First-principles data

Within anisotropic Eliashberg theory in PBEsol, rock-salt ScS is found to have a superconducting critical temperature T_c (anisotropic Migdal–Eliashberg) of 6.7 K. Experimentally, it has a superconducting temperature of 4.8 K (by specific heat, on a polycrystal).
tetragonal KTeSe (I-42d) (temperature: 200) was studied in r2SCAN+rVV10, where its phonon thermal conductivity κ_ph in the direction where it is highest, from the Boltzmann equation with r2SCAN at 200 K equals 0.48 W/mK, its mean κ_lat at 200 K with no phonon–isotope scattering (r2SCAN phonon BTE) equals 0.44 W/mK, its Γ_4ph/Γ_total of heat-carrying phonons at 200 K (r2SCAN, BTE) equals 12 % and its phonon MFP at 50% of cumulative κ_L at 200 K from the Boltzmann transport equation with r2SCAN equals 16.1 nm.
LiCu2VS4 (Fmm2) was studied in r2SCAN meta-GGA, where its calculated E_g^dir equals 1.32 eV.
Within r2SCAN+rVV10, monoclinic Be2SnF6 (C2) is found to have a ΔE_f of -3.14 eV per atom.